Calculated properties

| Crystal | Symmetry | System | Functional | Result | observed |
|---|---|---|---|---|---|
| Sc3BSn | Pm-3m | - | DFT (PBE) | speed of sound (longitudinal, polycrystalline) 6.353 km s⁻¹; transverse elastic wave velocity in the polycrystal 3.985 km s⁻¹; Debye temperature ΘD from the average sound velocity 479.8 K | - |
| pyrite-type NiAs2 | Pa-3, #205 | - | SevenNet-0 (machine-learned potential) | mean atomic volume 16 Å³ per atom | volume = 16.01 Å³/atom (diffraction) |
| Y5Co2In4 | Pbam, #55 | - | DFT (PBE) | cell parameter a 7.982 angstrom; b 18.00 angstrom; lattice constant c 3.585 angstrom | - |
| K2TaNbO6 | Pm, #6 | (001) plane strained biaxially by -2.25% | DFT (r2SCAN) | mean atomic volume 13 Å³ per atom | - |